Calculated properties

crystal, space group, system, theory, remark, result, measured
Sc8InGaAl2N12, P-1, -, PET-OMat-S (machine-learned potential), -, V/N 11.0 Å^3/atom, -
C3Si, P-4m2, -1% equibiaxial strain in (001), DFT-PBEsol, -, out-of-plane strain ε_⊥ for the (001) orientation 0.420 %, -
PdHg2Zn, Pmm2, -3% equibiaxial strain in (001), DFT-PBEsol, -, density of electronic states g(E) within roughly 0.2 eV on either side of the Fermi level 0.337 states/eV per atom; mean in-plane normal stress in the tension-positive convention -4.060 GPa, -
Cd3S2Se, P-3m1, "+1.5% (10-10) biaxial strain, out-of-plane dimension fixed", DFT-PBEsol, -, calculated energy gap 0.00 eV, -
alpha-caesium lead chloride, -, -, PW91, -, V/N 37.5 Å^3/atom, volume 35.22 Å³/atom (diffraction)
CrB2C2, Pnnm, -, DFT-PBE, -, total magnetic moment per atom 0.00 μB per atom, -
ordered In0.25Ga0.75N, Amm2, -1% equibiaxial strain in (010), GLLB-SC, -, hole conductivity effective mass (directional harmonic mean) 0.361 m_0, -
MoPdGe, P-62m, -, DFT-PBEsol, doubtful: it includes the strain energy of another functional's geometry, E_form -0.11 eV per atom, -
HfSi3O8, Cmmm, -, DFT-PBEsol, -, CBM effective mass 0.75 m_0, -
Mo, Im-3m, -, DFT-r2SCAN, -, bulk modulus K 274 GPa, bulk modulus 261.2 GPa
HFeO2, Cmcm, initial space group C2/m, SevenNet-l3i5 (machine-learned potential), -, energy relative to the Pnma phase 19.81 meV atom⁻¹, -
B2 MgRh, -, -, PET-MAD-S 1.6 (machine-learned potential), -, V/N 14.7 Å^3/atom, volume 14.88 Å³/atom (diffraction)
TiTa5Ru6, P2/m, at a pressure of 6 GPa, DFT-PBEsol, -, density of electronic states g(E) within roughly 0.4 eV on either side of the Fermi level 0.590 states/eV per atom, -
2H-aluminium nitride, -, -, DFT (LDA), -, bulk modulus K 208 GPa, "bulk modulus 210 GPa (wurtzite, 300 K, adiabatic, derived from single-crystal stiffnesses)"
Al3Zn, Pm-3m, -, DFT-PBEsol, -, density of electronic states g(E) within roughly 0.2 eV on either side of the Fermi level 0.364 states/eV per atom; average v_F 14.45 10⁵ m/s, -
Pb6C5Ge, Pmm2, -, PET-OMAD-S (machine-learned potential), -, E_form 1.34 eV per atom, -
MnP-type iron monoarsenide, -, -, AM05, not the ground state, density of electronic states g(E) within roughly 0.2 eV on either side of the Fermi level 0.813 states/eV per atom; DOS spin polarization near E_F -64.38 %; maximum local spin moment 0.498 μ_B, "ordered moment 0.5 μB (for Fe, taking the order as a simple spiral, at 4 K, by neutron diffraction, on a powder)"
Sr2HfRuO6, P4/mmm, -, rVV10, -, E_form -2.75 eV per atom, -
TaMo2ReS8, Pmm2, "+2% (010) biaxial strain, out-of-plane dimension fixed", PBE+D3(BJ), doubtful, CBM effective mass 1.08 m_0, -
Ge3S2Se, I4/mmm, -, DFT-PBEsol, without LO-TO splitting, highest-frequency Γ mode without LO–TO splitting 194 1/cm, -
MgI2 (magnesium diiodide), R-3m, -1.6% equibiaxial strain in (0001), PBE+D4, -, strain energy 3.399 meV atom⁻¹; mean in-plane normal stress in the tension-positive convention -1.031 GPa, -
Ti3W3SiGe2, P-62m, -, PET-OMat-S (machine-learned potential), -, elastic tensor component C44 95.33 GPa, -
Cu3Se2, P4mm, -, WC, without LO-TO splitting, highest-frequency Γ mode without LO–TO splitting 247 1/cm, -
K5Cl4I, R-3m, -, vdW-DF-cx, -, Debye temperature Θ_D from the average sound velocity 203.3 K, -